| Compound | Space group | Method | Remark | Result | experiment |
|---|---|---|---|---|---|
| CaPtZn₂ | Pnma, No. 62 | r²SCAN | - | L* 78; CIELAB a* 4; CIE b* 7; C*_ab 8 | - |
| LaY₃Ag₄ | P4/mmm, No. 123 | r²SCAN | - | total magnetic moment per atom 0.0 μB per atom | - |
| Ca₇Cu₃ | P6₃mc, No. 186 | r²SCAN | - | zz component of the Cu electric-field-gradient tensor in its principal axis system 2.34 ×10²¹ V/m²; EFG asymmetry parameter η at the Cu site 0.40; Cu quadrupolar coupling magnitude 12.4 MHz; highest Cu NQR frequency 6.37 MHz | - |
| PdPtAu | C2/m | r²SCAN | - | electron occupation of the 4d subshell per palladium atom 9.3; occupied Pd 4d band centre relative to E_F -2.36 eV; electron occupation of the 5d subshell per platinum atom 9.0; occupied Pt 5d band centre relative to E_F -2.78 eV; electron occupation of the 5d subshell per gold atom 9.7; occupied Au 5d band centre relative to E_F -4.07 eV | - |
| RaGdCuO₂(BO₃) | P4bm, No. 100 | r²SCAN | - | E(VB) − E(VB−1) in the spin channel of the valence-band maximum 0.94 eV | - |
| Co3Cu | R-3m | r²SCAN | - | ΔE_f 0.1 eV atom⁻¹ | - |
| Ti₃Nb₃GeSi₂ | P6̄2m, No. 189 | r²SCAN | - | ratio of absorption cross-section to particle volume for a small sphere suspended in water at wavelengths of 400 to 700 nm 14 μm²/μm³; ratio of absorption cross-section to particle volume for a small sphere suspended in water at wavelengths of 700 to 1350 nm 3.5 μm²/μm³ | - |
| PdPuOTe₂ | P4/nmm, No. 129 | r²SCAN | - | volume per atom 22 Å3/atom | - |
| CaSb₂S₄ | C2, No. 5 | r2SCAN+rVV10 | - | m_h* (16° from c) 0.78 mₑ; m*_h,b 0.90 mₑ; effective hole mass along a direction tilted 16° from the normal to the b–c plane 3.6 mₑ | - |
| HfNb₅Mo₆ | Immm, No. 71 | r²SCAN | - | plasma energy 7.15 eV; √⟨v_F²⟩ 6.86 ×10⁵ m/s; resistivity–mean free path product (ρλ) 7.09 ×10⁻¹⁶ Ω m²; lowest Drude plasma frequency 6.52 eV; largest intraband plasma frequency 7.84 eV; resistivity–mean free path product along the best axis 6.03 ×10⁻¹⁶ Ω m² | - |
| Mg₄TiNb₃N₈ | R3̄m, No. 166 | r²SCAN | metallic, and in good metals electrons carry most of the heat | K/G 1.40; longitudinal wave speed c_L 8.98 km/s; transverse elastic wave velocity v_t 5.43 km/s; mean sound velocity v_m 6.00 km/s; Θ_D 822 K; κ_min 2.3 W m-1 K-1 | - |
| Sc(ClO₄)₂(OH)·H₂O | P2₁/c, No. 14 | r2SCAN+rVV10 shifted to the HSE06 gap | - | long-wavelength refractive index 1.62; ε_∞ 2.63; refractive index n (λ = 589 nm) 1.64; optical anisotropy Δn in the long-wavelength limit 0.007; birefringence (λ = 589 nm) 0.008; Abbe number (ν_d) 63 | - |
| La₃RhSn₅ | P6̄2m, No. 189 | r²SCAN | - | mean Bader basin volume V_Bader of La 24.5 Å3; mean Bader basin volume V_Bader of Rh 22.2 Å3; mean Bader basin volume V_Bader of Sn 30.4 Å3 | - |
| BaCo₃(CO₃)₄ | R3, No. 146 | r2SCAN+U | - | zz component of the Ba electric-field-gradient tensor in its principal axis system -9.86 ×10²¹ V/m²; EFG asymmetry parameter η at the Ba site 0.00; Ba quadrupolar coupling magnitude 56.3 MHz; highest Ba NQR frequency 28.1 MHz; zz component of the Co electric-field-gradient tensor in its principal axis system 9.36 ×10²¹ V/m²; EFG asymmetry parameter η at the Co site 0.23 | - |
| La₃Ag₂Ga | P3̄m1, No. 164 | r²SCAN | - | volume per atom 28 Å3/atom | - |
| TiAu₄ | Immm, No. 71 | r²SCAN | - | ΔE_f -0.3 eV atom⁻¹ | - |
| Ti2NbN3 | Immm | r²SCAN | - | Nb quadrupolar coupling magnitude 27.1 MHz; highest Nb NQR frequency 4.48 MHz | - |
| C₁₄H₂₂I₂N₂O₄PtS₂ | P1̄, No. 2 | r2SCAN+rVV10 | - | average partial charge on iodine by Bader partitioning -0.33 e | - |
| AgAsO₃ | R3̄, No. 148 | r²SCAN | - | volume per atom 12 Å3/atom | AgAsO3 (Pca21): volume 13.57 Å³/atom (diffraction) |
| CrFe₅ | C2/m, No. 12 | r²SCAN | - | compression modulus 153 GPa | - |
| TiFeRhGe | F4̄3m, No. 216 | r2SCAN + spin-orbit coupling | - | magnetic anisotropy energy density -0.41 MJ/m³; magnetocrystalline anisotropy energy -0.14 meV per magnetic atom | - |
| ordered Hf₀.₈₇₅Zr₀.₁₂₅O₂ | I4̄m2, No. 119 | r²SCAN | - | energy separation between the two highest valence bands 0.00 eV | - |
| TbNiGa₂ | Cmcm, No. 63 | r²SCAN | - | Tb 5d contribution to N(E_F) in states per eV per Tb atom 0.55; Ni 3d contribution to N(E_F) in states per eV per Ni atom 0.29; Ga 4s contribution to N(E_F) in states per eV per Ga atom 0.020; Ga 4p contribution to N(E_F) in states per eV per Ga atom 0.25 | - |
| HfRuPtAl | I4̄m2, No. 119 | r²SCAN | - | mean Bader basin volume V_Bader of Hf 11.9 Å3; mean Bader basin volume V_Bader of Ru 20.4 Å3; mean Bader basin volume V_Bader of Pt 23.4 Å3; mean Bader basin volume V_Bader of Al 7.0 Å3 | - |
| C₆H₁₄Cl₂FeNO₅ | P1̄, No. 2 | r2SCAN+rVV10 | - | ΔE_f -0.7 eV atom⁻¹ | - |
| ilmenite-type AgSbO₃ | - | r²SCAN | - | theoretical energy band gap 0.7 eV | optical gap 2.5 eV (at room temperature, by spectroscopic ellipsometry, on a pressed pellet) |
| C5H10ClN3 | P212121 | r2SCAN+rVV10 | - | zz component of the Cl electric-field-gradient tensor in its principal axis system -2.30 ×10²¹ V/m²; EFG asymmetry parameter η at the Cl site 0.70; Cl quadrupolar coupling magnitude 4.54 MHz; highest Cl NQR frequency 2.45 MHz | - |
| Ag₂Pd₃Se₆ | C2/m, No. 12 | r²SCAN | - | interband contribution to ε_2 at 0.5 eV 57; interband contribution to ε_2 at 0.75 eV 36; interband contribution to ε_2 at 1 eV 46; interband contribution to ε_2 at 1.25 eV 31; interband contribution to ε_2 at 1.5 eV 25; interband contribution to ε_2 at 2 eV 18 | - |
| NaCuSnS3 | P21/m | HSE06 | - | theoretical energy band gap 0.9 eV | - |
| C₁₃H₁₃ClO₅ | C2, No. 5 | r2SCAN+rVV10 | - | mean Bader basin volume V_Bader of C 8.4 Å3; mean Bader basin volume V_Bader of H 5.8 Å3; mean Bader basin volume V_Bader of O 15.8 Å3; mean Bader basin volume V_Bader of Cl 30.0 Å3 | - |
| Ag₂TeI₈ | C2/m, No. 12 | r2SCAN+rVV10 | - | zz component of the Ag electric-field-gradient tensor in its principal axis system 11.1 ×10²¹ V/m²; EFG asymmetry parameter η at the Ag site 0.19; zz component of the Te electric-field-gradient tensor in its principal axis system -5.39 ×10²¹ V/m²; EFG asymmetry parameter η at the Te site 0.35 | - |
| Sm₂Cu(SO₄)₂(TeO₃)₂ | P1̄, No. 2 | r2SCAN+U | 4f levels left out | hull distance 0.0 meV per atom; calculated density 5.20 g cm⁻³; total moment (4f moments not included) 0.00 μB per formula unit; SOC-corrected formation energy -2.075 eV atom⁻¹ | - |